Simulation summary

## InAl2As2Sb in Imm2, uniaxially strained by -3% along [001], zero transverse strain
hybrid DFT (HSE06) results
theoretical smallest direct gap: 1.243 eV

## BaSrAsI in R3m
GLLB-SC results
theoretical band gap: 2.89 eV

## ZnP2O6 in Cc, -1% biaxial strain in the (001) plane
DFT (PBEsol) results
volume: 13.2 Å³/atom
lab value: unstrained ZnP2O6 (Cc): volume = 13.17 Å³/atom (293 K, diffraction)

## tetradymite-type Sb2SeTe2 in R-3m, -1% biaxial strain in the (0001) plane
hybrid DFT (HSE06) results
remark: doubtful: the step to a band edge, which was taken from another method's bands, may not hold here
theoretical band gap: 0.00 eV
lab value: unstrained Sb2SeTe2 (R-3m): band gap = 0.34 eV (296 K, optical transmission)

## MoSTe, sheet
DFT-LDA results
remark: doubtful
ionization potential: 4.54 eV

## gallium aluminum arsenide (GaAlAs2) in P3m1
DFT (PBEsol) results
volume: 22.7 Å³/atom

## HgBa2CoO4 in P4/mmm
DFT (PBEsol) results
magnetic moment: 0.22 μB/atom

## intermetallic Al2Cu in C2/m, (001)-plane biaxial strain: -0.5%
DFT (PBE) results
theoretical band gap: 0.00 eV
lab value: unstrained Al2Cu (Al2Cu type, I4/mcm): band gap = 0 eV (a metal, no gap)

## MgCdSn2O6 in R3, +3% uniaxial strain along [0001]
DFT (r2SCAN) results
electron effective mass: 0.26 m_e

## hafnium molybdenum silicide (Hf3MoSi4) in Pm
MACE-MPA-0 (machine-learned potential) results
shear modulus (Hill average): 87.96 GPa
Young's modulus (Hill average): 223.3 GPa

## CdZnSSe in Pmm2, +1.5% biaxial strain in the (100) plane
DFT (PBEsol) results
energy relative to the unstrained cell: 3.267 meV/atom
mean in-plane stress, positive in tension: 1.629 GPa

## Al4P3As in Pmm2
DFT (PBEsol) results
density: 2.712 g/cm³
mean distance to the nearest neighbour: 2.382 Å